First-principles data

Compound & Symmetry & Theory & Remark & Result & observed \\
\hline
orthorhombic AgNiPdO$_4$ & Imma & r2SCAN+U & - & DOS at E$_F$ 0.16 per eV per atom & - \\
rhombohedral K$_2$AgIn$_3$F$_{12}$ & R$\bar{3}$m & r2SCAN & - & V/N 17 Å³/atom & - \\
Ti8MoAl2 & C2/m & r2SCAN & - & Ti 3d projected DOS at the Fermi level (states/eV per Ti atom) 0.66; Mo 4d projected DOS at the Fermi level (states/eV per Mo atom) 0.24; Al 3p projected DOS at the Fermi level (states/eV per Al atom) 0.33 & - \\
monoclinic RhSbAs & P2$_1$/c & r2SCAN shifted to the HSE06 gap & - & long-wavelength index of refraction 4.83; electronic contribution to the dielectric constant 23.4; refractive index n (λ = 589 nm) 5.03; double refraction at long wavelengths 0.408; optical birefringence at 589 nm 0.898; direct absorption edge (α = 1 μm⁻¹) 0.78 eV & - \\
Cs6HgCl8 & R-3 & r2SCAN+rVV10 & - & electron effective mass in the ab plane 5.1 m0; electron effective mass along c 3.0 m0 & - \\
triclinic C$_{21}$H$_{14}$O$_5$ & P$\bar{1}$ & r2SCAN+rVV10 & - & average Bader charge of C 0.24 e; average Bader charge of H 0.06 e; average Bader charge of O -1.19 e & - \\
Cs2RbH3 & P-3m1 & r2SCAN with spin–orbit coupling & - & VB spin splitting 0.00 meV; spin-splitting coefficient α$_{VB}$ 0.00 eV Å; SOC-induced conduction-band spin splitting 0.00 meV; conduction-band spin-splitting coefficient α 0.00 eV Å & - \\
monoclinic BaZrS$_3$ & Cc & HSE06 & - & theoretical VBM–CBM gap 1.0 eV & BaZrS3 (Pnma): band gap = 1.78 eV (powder, diffuse reflectance) \\
Y2PdZn4Ga3 & P-4m2 & r2SCAN & metallic, and in good metals electrons carry most of the heat & K/μ 2.62; longitudinal speed of sound 4.49 km s⁻¹; transverse elastic wave velocity v$_t$ 2.26 km s⁻¹; mean acoustic wave velocity 2.53 km s⁻¹; characteristic Debye temperature Θ 288 K; minimal lattice thermal conductivity (k$_{min}$) 0.73 W/(m·K) & - \\
monoclinic C$_6$H$_7$ClCoN$_2$O$_3$ & P2$_1$/c & r2SCAN+rVV10 & - & conduction-band mass along the layers 17 m0; electron effective mass m$_n$* (density of states) 12 m0; 300 K effective density of conduction-band states N$_C$ 9.9e+20 cm^-3; energy offset of the next same-spin conduction band 0.00 eV; hole DOS mass m$_{dh}$ 18 m0; valence-band effective DOS at 300 K 1.9e+21 cm^-3 & - \\
orthorhombic NbAl$_2$ & Cmcm & r2SCAN & - & perceptual lightness L* 76; CIE 1976 a* coordinate 0.00; yellowness (b*) 4; CIE 1976 a,b chroma 4 & - \\
tetragonal Ru$_4$Zn$_3$ & I4/mmm & r2SCAN & - & C$_{abs}$/V of a small sphere in water (400–700 nm) 6.5 μm²/μm³; C$_{abs}$/V of a small sphere in water (700–1350 nm) 2.7 μm²/μm³ & - \\
TmMn12 & I-4m2 & r2SCAN & - & nearest-neighbour Mn–Mn distance 2.50 angstrom; first-neighbor distance r(Tm–Mn) 3.11 angstrom & - \\
La2Ir2Ge & C2/c & r2SCAN & - & ΔH$_f$ -0.9 eV/atom & - \\
orthorhombic La$_3$SbSe$_6$ & Cmc2$_1$ & r2SCAN+rVV10 & - & E_above_hull 63 meV/atom; E$_{coh}$ per atom 4.95 eV/atom; density ρ 5.56 g/cm3; ΔE$_f$ with SOC -1.778 eV/atom & - \\
orthorhombic ScMoB$_4$ & Immm & r2SCAN & - & spectral reflectance R(λ) at 450 nm 46 %; spectral reflectance R(λ) at 550 nm 52 %; spectral reflectance R(λ) at 633 nm 51 %; spectral reflectance R(λ) at 650 nm 51 % & - \\
ZnScGaO4 & Imma & r2SCAN & - & first-neighbor distance r(Zn–O) 1.97 angstrom; first-neighbor distance r(Ga–O) 2.00 angstrom; first-neighbor distance r(Sc–O) 2.08 angstrom & - \\
tetragonal KAgNi$_2$F$_6$ & P4/mmm & HSE06 & - & theoretical minimum direct band gap 4.78 eV & - \\
trigonal RbK2AmV2O8 & P-3m1 & r2SCAN & - & Am magnetic moment 5.34 μ_B; V magnetic moment 0.04 μ_B & - \\
orthorhombic ordered Ba$_{0.5}$Sr$_{0.5}$PdIn$_2$ & Amm2 & r2SCAN & - & spectral extent of optical hyperbolicity 0.00 eV; average interband contribution to Im(ε) in the 800–2500 nm range 31 & - \\
tetragonal Li$_2$PbGeS$_4$ & I$\bar{4}$2m & r2SCAN shifted to the HSE06 gap & - & long-wavelength index of refraction 2.56; electronic contribution to the dielectric constant 6.55; refractive index n (λ = 589 nm) 2.78; double refraction at long wavelengths 0.008; optical birefringence at 589 nm 0.016; V-number 8.5 & - \\
BaAg2SiF8 & P2/m & r2SCAN & - & average Bader charge of Ag 0.80 e; average Bader charge of Ba 1.73 e; average Bader charge of Si 3.41 e; average Bader charge of F -0.84 e & - \\
triclinic CuNi$_2$Ti$_3$(PO$_4$)$_6$ & P1 & r2SCAN+U & - & pressure coefficient of the band gap dE_g/dP 1.1 meV/GPa; theoretical dE_g/d ln V -0.16 eV; theoretical volume deformation potential of the minimum direct band gap -0.16 eV; normalized volume derivative of the magnetic moment, (V/M)(dM/dV) -0.04; bulk modulus B 138 GPa & - \\
Ti2CuAl & P4/mmm & r2SCAN & - & total magnetic moment per atom 0.4 Bohr magnetons per atom & - \\